First-principles data

Task: estimate the DFT-PBEsol result for InGa2As2Sb (P3m1) (+4.5% biaxial strain in the (0001) plane, other dimensions held).
Answer: mean distance to the nearest neighbour 2.608 Å, shortest distance from As to its first shell of neighbours 2.495 Å and longest distance from As to its first shell of neighbours 2.691 Å

Q: What does DFT-PBE give for Ge2CO6 (C222) (pressure: 5 GPa)?
A: The volume is 13 Å³ per atom.

Q: What does PET-OMat-S (machine-learned potential) give for Ru7Ni (Im-3m)?
A: The formation energy is 0.6 eV per atom.

Task: estimate the LDA (VWN) result for CrSBr (chromium sulfide bromide) (Pmmn).
Answer: magnetic moment 1.0 μB per atom
When CrSBr (Pmmn) is measured, the saturation moment per atom is 0.9167 μB (orthorhombic layered van der Waals, single crystal, in a saturating field, magnetization).

Task: estimate the MACE-MPA-0 (machine-learned potential) result for LaScB2S6 (R-3).
Answer: volume 22 Å³ per atom

Task: estimate the DFT-PBE result for ReTi2WS8 (P-6m2) (under biaxial strain of -0.8% in the (0001) plane) (remark: doubtful: the cells may be in different spin or electronic states, so their differences needn't come from the stated change).
Answer: magnetic moment 0.0 μB per atom

Q: What does rev-vdW-DF2 give for CrInBr3 (P21/c) (under biaxial strain of -0.5% in the (001) plane)?
A: The theoretical band gap is 0.3 eV.

Task: estimate the PBE0@PBE result for GaAlAg2Te4 (I-4).
Answer: theoretical band gap 2.0 eV